Calculated properties

orthorhombic TaMoCo5Al intermetallic [Amm2]
functional: DFT (r2SCAN)
theoretical band gap: 0.00 eV

monoclinic SnVS2Se2 [Pm]
functional: r2SCAN+D3(BJ)
lattice constant a: 6.405 Å
lattice constant b: 3.524 Å
lattice constant c: 11.80 Å
β of the conventional cell: 90.61 °

antiperovskite Ca3GeN
functional: DFT (r2SCAN)
lattice constant a: 4.792 Å
experimental value: a = 4.757 Å (diffraction)

tetragonal Ti2TaMn intermetallic [P4/mmm], (1 1 0)-oriented surface, 8.4-Å-thick slab
functional: optB88-vdW
density of states within about 0.2 eV of the Fermi level: 0.997 states/eV per atom

hexagonal niobium telluride Nb3Te4 [P63/m], S dopant on a Te site (S_Te) (6-fold site), 1-in-16 replacement
functional: WC
density of states within about 0.4 eV of the Fermi level: 0.448 states/eV per atom

cubic HfRhPdSn intermetallic [F-43m], (1 1 0)-oriented surface, 6.9-Å-thick slab
functional: DFT-LDA
work function: 4.17 eV

zinc telluride ZnTe
functional: DD-r2SCANH
theoretical widest gap near the Fermi level: 2.496 eV
theoretical gap between filled and empty levels: 2.496 eV
experimental value: band gap 2.26 eV (cubic, 300 K)

rhombohedral titanium rhodium nickel antimonide Ti2RhNiSb2 [R3m], neutral Ni vacancy defect (Vac_Ni), relative to the pure elements, supercell of 24 atoms
functional: DFT (PBEsol)
formation energy: 1.04 eV

Pb2TiSnO6 [I4mm]
functional: TPSS
remark: doubtful: the cell and its end members may not have kept one structure
energy of mixing from PbTiO3 and PbSnO3 in the P4mm structure: 1.101 meV/atom

trigonal titanium platinum nickel silicide Ti3Pt2NiSi3 (11-20) surface [P3m1], 4.1-Å-thick slab
functional: DFT (PBEsol)
work function: 4.14 eV

tetragonal Ta3Pd7Au2 intermetallic [I4/mmm], neutral Au antisite on the Pd site (Au_Pd) (next to 2 Au, 6 Pd and 4 Ta), calculated in a cell of 24 atoms
functional: DFT (PBEsol)
density of states within about 0.4 eV of the Fermi level: 0.520 states/eV per atom

MnCl2Br2 [P-1], Bi substituting for Mn, 1 in 6
functional: PBEsol+DMFT
largest lasting moment of a d shell in the paramagnet: 3.263 μB
largest instantaneous moment of a d shell: 3.478 μB